DFT results

| Crystal | Case | Method | Volume [Å³ per atom] | expt. |
|---|---|---|---|---|
| cubic Sr2ZnMoO6 | NM calculation | DFT-r2SCAN | 12.5 | Sr2ZnMoO6 (I4/m): volume = 12.46 Å³/atom (diffraction) |